- LuNiGa<sub>5</sub> (P4/mmm), +1.5% isotropic strain within the (001) plane: PET-MAD-S 1.6 (machine-learned potential) mean atomic volume 17 Å3/atom
- LiRhS2 (R-3m): r²SCAN mean atomic volume 16 Å3/atom
- Ag<sub>2</sub>InGaO<sub>4</sub> (P-3m1): PBEsol mean atomic volume 13 Å3/atom
- Hg5Al2 (I4/mmm), at 2.5 GPa: PET-OMat-S (machine-learned potential) mean atomic volume 22 Å3/atom
- Sc<sub>5</sub>PdSn<sub>4</sub> (P4/mmm): PET-OMAD-S (machine-learned potential) mean atomic volume 21 Å3/atom
- SnMo<sub>3</sub>SSe<sub>7</sub> (P3m1): GFN1-xTB (tight binding) (remark: doubtful: it relaxed to a cell whose proportions differ from the given one's by over 8%) mean atomic volume 20 Å3/atom
- K<sub>2</sub>ZrTaN<sub>6</sub> (Fm-3m): LDA mean atomic volume 14 Å3/atom
- Ag2NiGeSe4 (I-4), no spin: PBEsol mean atomic volume 23 Å3/atom
- Cu<sub>3</sub>AgNb<sub>4</sub>O<sub>12</sub> (P1): PET-OMat-S (machine-learned potential) mean atomic volume 12 Å3/atom
- NaCoCl3 (Cmc21): r2SCAN+D3(BJ) mean atomic volume 24 Å3/atom
- tetragonal BaO<sub>2</sub>: PBEsol mean atomic volume 16 Å3/atom; vs observed: volume = 16.33 Å³/atom (diffraction)
- wurtzite ZnSe: optB88-vdW mean atomic volume 23 Å3/atom; vs observed: volume = 22.39 Å³/atom (diffraction)